formula	space group	case	method	remark	result	lab value
BeZnTe2	P3m1	-	HSE06	-	calculated smallest direct gap 2.776 eV	-
tetragonal Ca2SrTi2O7	I4/mmm, No. 139	-	PBEsol	without LO-TO splitting	highest zone-center phonon 702 cm-1	-
tetragonal AgPN2	I-42d, No. 122	-	PBEsol	without LO-TO splitting	highest zone-center phonon 1060 cm-1	-
beta-NaS	-	(0001) biaxial strain, ε = +2%	PBEsol	without LO-TO splitting	highest zone-center phonon 443 cm-1	unstrained NaS (P63/mmc): highest zone-centre phonon 450 cm⁻¹ (powder, Raman)
cubic ZrIrLiAl	F-43m, No. 216	-	HSE12s	-	density of states within about 0.2 eV of the Fermi level 0.858 states/eV per atom; mean Fermi velocity 2.784 10⁵ m/s; shear modulus (Hill average) 68.88 GPa; Young's modulus (Hill average) 179.4 GPa; elastic constant C11 220.8 GPa; elastic constant C12 116.1 GPa	-
BaFeSeO6	P312	-	PBEsol	-	magnetic moment 0.22 μB/atom	-
MgCuZnCdSe4	I-4	-	HISS	-	volume 24.3 Å³/atom	-
tetragonal Ni2AuIn	P4/mmm, No. 123	-	r2SCAN	-	lowest optical phonon at the zone centre (negative if imaginary) 99.25 cm⁻¹	-
CdHg4Zn3S8	P3m1	-	r2SCAN	-	hole mass (harmonic mean over directions) 0.325 m_e	-
rhombohedral Cd5ZnSSe5	R3, No. 146	(0001) biaxial strain, ε = -1%	PBEsol	-	lowest optical phonon at the zone centre (negative if imaginary) 35.09 cm⁻¹	-
tetragonal CdAgPO4	I-4, No. 82	-	PBEsol	-	bulk modulus 65 GPa	-
tetragonal ScMn2Si2	I4/mmm, No. 139	-	HSE06	-	density of states within about 0.2 eV of the Fermi level 0.242 states/eV per atom; spin polarisation near the Fermi level -23.72 %; largest spin moment on one atom 3.885 μB	-
tetragonal Mg2SeTe	I-42d, No. 122	(001) biaxial strain, ε = -1.2%	r2SCAN	-	lowest optical phonon at the zone centre (negative if imaginary) 65.58 cm⁻¹; mean electronic relative permittivity 4.672; long-wavelength refractive index (mean over directions) 2.162; birefringence (extraordinary less ordinary index) 0.010	-
Cd4SSe2Te	P-4m2	-	PET-MAD-S 1.6 (machine-learned potential)	-	elastic constant C44 22.88 GPa; Poisson's ratio (Hill average) 0.346; longitudinal speed of sound in a polycrystal 3.566 km/s; transverse speed of sound in a polycrystal 1.728 km/s; elastic Debye temperature 187.4 K	-
tetragonal IrPtSn4	P4/mmm, No. 123	biaxially strained by +1.6% in the (001) plane, cell otherwise fixed	r2SCAN	-	energy relative to the unstrained cell 9.243 meV/atom; mean in-plane stress, positive in tension 4.053 GPa	-
cubic ZrIrCoAl	F-43m, No. 216	-	PBEsol	-	lowest optical phonon at the zone centre (negative if imaginary) 164.1 cm⁻¹	-
rhombohedral Ba2SrNb2O8	R-3m, No. 166	-	r2SCAN	without LO-TO splitting	highest zone-center phonon 875 cm-1	-
rhombohedral YCoH6	R-3m, No. 166	-	PBEsol	-	formation energy -0.44 eV/atom	-
rhombohedral BaPt3	R-3m, No. 166	under uniaxial strain of -4.5% in the [11-20] direction, other dimensions fixed	r2SCAN	-	mean distance to the nearest neighbour 2.697 Å; shortest distance from Pt to its first shell of neighbours 2.579 Å; longest distance from Pt to its first shell of neighbours 3.053 Å	-
hexagonal YSF	P-6m2, No. 187	in the YSeF lattice	DD-RSH-CAM	-	calculated smallest direct gap 3.295 eV	-
Ge2PtS2Te	P3m1	-	r2SCAN	without LO-TO splitting	highest zone-center phonon 228 cm-1	-
Ru3RhAl4	Cmmm	-	r2SCAN	-	lattice constant a 5.966 Å; lattice constant b 8.420 Å; lattice constant c 4.214 Å; density 8.065 g/cm³; mean distance to the nearest neighbour 2.576 Å	-
triclinic Au5Ge	P-1, No. 2	-	vdW-DF-cx	-	calculated band gap 0.00 eV	-
B2 PdAl	Pm-3m, No. 221	-	AM05	-	volume 14.1 Å³/atom	-